Computed values

| crystal | space group | system | theory | remark | ionisation energy [eV] | measured |
|---|---|---|---|---|---|---|
| rhombohedral K₄BeP₂ | R3̄m | (112̄0) face, 11.0 Å slab | r²SCAN+D3(BJ)-ATM | - | 2.67 | - |
| monoclinic SrGeSe₃ | C2/m | (001) face, 14.1 Å slab | HSE06 | - | 5.55 | - |
| trigonal NaAg₂TlSe₂ | P3̄m1 | (112̄0) face, 6.7 Å slab | HSE06 | - | 5.24 | - |
| rhombohedral LaH₂Cl | R3̄m | isolated sheet, 2 layers thick | rVV10 | - | 6.42 | - |
| KRhF₆ | - | thin (112̄0)-oriented layer, around 8 angstroms thick, outermost fluorine swapped out for chlorine | PBEsol | - | 6.69 | - |
| BaMg2S3 | Immm | (010) surface, 12.9 Å film | TPSS | - | 4.75 | - |
| tetragonal RbLiZnO₂ | I4̄m2 | (100) face, 3.5 Å slab | PBEsol | - | 4.04 | - |
| monoclinic NaInSi₂O₆ | C2/c | (001) face, 10.3 Å slab | HISS | - | 7.41 | - |
| orthorhombic Pb₄SnSe₂Te₃ | Imm2 | (010) face, 12.6 Å slab | r²SCAN+rVV10 | - | 4.53 | - |
| monoclinic Hf₂SnSSe₅ | Cm | isolated sheet, 2 layers thick | r²SCAN+D3(BJ) | - | 6.20 | - |
| monoclinic ordered ZnSe₀.₅Te₀.₅ | Cm | (010) face, 10.4 Å slab | HSE06 | - | 5.96 | - |
| monoclinic Bi₂OS₂ | C2/m | isolated sheet, 2 layers thick | r²SCAN+rVV10 | - | 5.43 | - |
| monoclinic YSc₄AlN₆ | C2/m | (100) face, 9.5 Å slab | LDA | - | 3.57 | - |
| ZrP₂O₆F₂ | - | Cl replacing F in a sheet, site fraction 1/6 | HSE06 | doubtful | 9.00 | - |
| cubic ZrS₂ | Fd3̄m | (001) face, 10.3 Å slab | r²SCAN+SOC | - | 6.12 | ZrS2 (P-3m1): ionisation energy 6.9 eV (single crystal, (001) face, photoemission threshold) |
| monoclinic TaIrO₄ | C2/m | (100) face, 11.9 Å slab | HSE06 | - | 7.30 | - |